Simulation summary

Compound	Symmetry	Case	Functional	Result	measured
Mn5O4F2	C2	-	r2SCAN+U	density ρ 4.39 g/cm^3; energy above the convex hull of competing phases 50 meV per atom	-
CdSn2	P6/mmm	-	r2SCAN meta-GGA	density ρ 7.27 g/cm^3; energy above the convex hull of competing phases 138 meV per atom; cohesive energy 2.39 eV atom⁻¹; density of states at the Fermi level 0.52 per eV per atom	-
orthorhombic HfSeS	Pnma	-	DFT (PBE)	net magnetic moment μ 0.00 μB per atom	-
LiClO4	P-1	-	r2SCAN meta-GGA	calculated direct gap Eg^dir 7.05 eV	-
monoclinic MnTcBr4Cl2	C2	-	r2SCAN+U	calculated direct gap Eg^dir 1.58 eV	-
hexagonal K2Zn3As3	P-62m	-	r2SCAN+rVV10	net magnetic moment μ 0.00 μB per atom	-
monoclinic VO	C2/m	-	r2SCAN meta-GGA	mean atomic volume 9.7 A^3/atom	VO (Fm-3m): volume = 8.74 Å³/atom (diffraction)
triclinic KV3Te3	P-1	-	r2SCAN meta-GGA	calculated band gap 0.18 eV	-
hexagonal Zr2FeOs3	P63/mmc	-	DFT (PBE)	mean atomic volume 16.3 A^3/atom	-
monoclinic Y5Si3Te12	P2/m	-	r2SCAN+rVV10	E_f -1.09 eV atom⁻¹	-
orthorhombic V2Sb	Pmmn	-	r2SCAN meta-GGA	E_f -0.23 eV atom⁻¹	-
orthorhombic V2BrCl3	Pmmn	-	r2SCAN+rVV10	net magnetic moment μ 0.00 μB per atom	-
TiO2	P63/mmc	-	DFT (PBE)	mean atomic volume 30.5 A^3/atom	TiO2 (P42/mnm): volume = 10.41 Å³/atom (diffraction)
orthorhombic ZnMnS2	Pna21	-	r2SCAN+rVV10	density ρ 3.78 g/cm^3; energy above the convex hull of competing phases 12 meV per atom; cohesive energy 3.85 eV atom⁻¹	-
orthorhombic W2CoBeSi2	Ama2	-	r2SCAN meta-GGA	bulk modulus K 276 GPa	-
TiVO4	Imm2	-	r2SCAN+rVV10	mean atomic volume 11.1 A^3/atom	-
Cu2NiCrO4	P2/m	-	r2SCAN+U	max. atomic moment 2.36 μB; magnetization 0.54 T; absolute value of the spin polarization at EF 100 %; energy gain of the FM state over the most stable alternative spin configuration 27 meV per magnetic atom	-
Ba5Al2Pb	I4/mcm	no spin	r2SCAN meta-GGA	mean atomic volume 43.5 A^3/atom	-
cubic Ti3O4	Fd-3m	-	r2SCAN meta-GGA	mean atomic volume 11.0 A^3/atom	-
monoclinic O2H4I3Cl	Pm	-	r2SCAN+D4	net magnetic moment μ 0.00 μB per atom	-
orthorhombic Fe3CoP2	Amm2	-	r2SCAN meta-GGA	max. atomic moment 2.41 μB; magnetization 0.98 T; absolute value of the spin polarization at EF 16 %; energy gain of the FM state over the most stable alternative spin configuration 57 meV per magnetic atom	-
triclinic Fe2N	P-1	-	r2SCAN meta-GGA	density ρ 6.81 g/cm^3; energy above the convex hull of competing phases 82 meV per atom; cohesive energy 4.73 eV atom⁻¹; density of states at the Fermi level 0.47 per eV per atom	Fe2N (phase not stated): density = 7.08 g/cm³ (X-ray density)
monoclinic MnPb8O	Cm	-	r2SCAN meta-GGA	E_f -0.33 eV atom⁻¹	-
tetragonal KInS2	I4/mcm	-	HSEsol	net magnetic moment μ 0.00 μB per atom	-
triclinic Na3(HSO4)(SO4)·2H2O	P1	-	r2SCAN meta-GGA	net magnetic moment μ 0.00 μB per atom	-
TiFe2As	I4/mmm	-	DFT (PBE)	density ρ 7.94 g/cm^3; cohesive energy 4.86 eV atom⁻¹; density of states at the Fermi level 0.34 per eV per atom	-
SbPO4	P21/m	-	r2SCAN+U	net magnetic moment μ 0.00 μB per atom	-
orthorhombic LiRuB	Fddd	-	r2SCAN meta-GGA	net magnetic moment μ 0.00 μB per atom	-
monoclinic Li3Ni4TiO8	C2/m	-	r2SCAN meta-GGA	net magnetic moment μ 0.19 μB per atom	-
Ca6Bi2O9	P2	-	r2SCAN meta-GGA	mean atomic volume 15.6 A^3/atom	-
monoclinic CdPd2F6	P21/c	-	r2SCAN meta-GGA	E_f -1.75 eV atom⁻¹	-
monoclinic Na6Ge2O7	C2/c	-	r2SCAN meta-GGA	net magnetic moment μ 0.00 μB per atom	-